First-principles data

SnNaRbS2 (Pnma) / r2SCAN+rVV10 / formation energy -1.07 eV/atom
Nb3I7 (P-1) / HSE06 / theoretical minimum direct energy gap 0.86 eV
CoCs3O3I (P2_1/m) / r2SCAN+U+rVV10 / volume per atom 30.5 Å3/atom
GaMo4Te4Se4 (F-43m) / PBE / D_calc 6.80 g/cm³ / signed distance to the hull of all other phases (positive above) 15 meV per atom / cohesive energy per atom 4.15 eV/atom / total density of states (TDOS) at EF 1.02 per eV per atom
cubic spinel cadmium dichromium tetraoxide / r2SCAN / volume per atom 11.4 Å3/atom; vs measured: volume = 11.34 Å³/atom (diffraction)
Mn3TeCl4 (P3m1), transition: Curie / r2SCAN+U+rVV10 fit to orders / Curie–Weiss temperature ΘCW from exchange parameters fitted to magnetic orderings -147 K / magnon bandwidth W from a fit to the energies of magnetic configurations 31 meV
TlNa3Cs2O4 (Ibam) / r2SCAN (remark: the crystal is unstable) / reaction energy for O2 evolution 3.09 eV per molecule
mercury(II) sulfide (R3m) / PBE / total magnetic moment per atom 0.00 μB per atom
CsYMgTe2S (Cmcm) / HSE06 under pressure (with r2SCAN+rVV10's cells and pressures) / derivative of the minimum direct HSE06 bandgap with respect to ln V 1.81 eV
NbHfLuO6 (C2/c) / PBE / volume per atom 12.5 Å3/atom
post-perovskite Mn2O3 (Cmcm) / r2SCAN / volume per atom 9.3 Å3/atom; vs measured: Mn2O3 (Ia-3): volume = 10.43 Å³/atom (diffraction)
AlNaS2 (Pna2_1) / r2SCAN / r2SCAN-calculated ε_inf 3.70
FeSO4 (P42/mmc) / r2SCAN+U / D_calc 2.09 g/cm³; vs measured: FeSO4 (α, CrVO4 type, Cmcm): density = 3.65 g/cm³ (powder, X-ray density)
CdCuRbS2 (I-4m2) / r2SCAN / total magnetic moment per atom 0.00 μB per atom
Sc2BaSe4 (Cmcm) / r2SCAN / D_calc 4.96 g/cm³ / signed distance to the hull of all other phases (positive above) 39 meV per atom / cohesive energy per atom 4.97 eV/atom
KNbB2O6 (Pmn21) / HSE06 / volume per atom 13.8 Å3/atom